Within PBEsol, PbSi3C4 in P3m1 is found to have a formation energy of 0.36 eV atom⁻¹.
PtNi3Ge2Si2 in Pm ([001] axis strained uniaxially by -3%) was studied in PBE, where its lattice parameter a equals 5.382 Å, its cell length b equals 3.540 Å, its c-axis lattice parameter equals 5.744 Å, its mass density equals 8.689 g cm⁻³, its average nearest-neighbor distance equals 2.352 Å and its minimum first-shell coordination distance d_min of Ni equals 2.320 Å.
Within MS2, ScTaO4 in P-4m2 (remark: doubtful) is found to have an effective mass of electrons of 0.70 m_0.
Within PBE, Na2CO3 in C2/m ((001) in-plane biaxial strain of +1.5%) is found to have an effective mass of electrons of 0.61 m_0.
Within PBEsol, NaCl-type CaSe is found to have a total (electronic + ionic) dielectric constant of 12.0. Measurements on CaSe (Fm-3m) find a static permittivity of 7.8.
Li2FeSiO4 in Amm2 was studied in PET-OMat-S (machine-learned potential), where its volume equals 10.7 A^3/atom. When Li2FeSiO4 (Pmn21) is measured, the volume is 10.44 Å³/atom (diffraction).
Within LDA, a free-standing 2D crystal of Zr3Se4Te2 (constrained to the Pt3Se4Te2 lattice) is found to have a DOS near EF (about ±0.2 eV) of 0.187 states/eV per atom.
Within RPBE+D3, a sheet of As2Te3 is found to have a calculated minimum vertical band gap of 0.719 eV.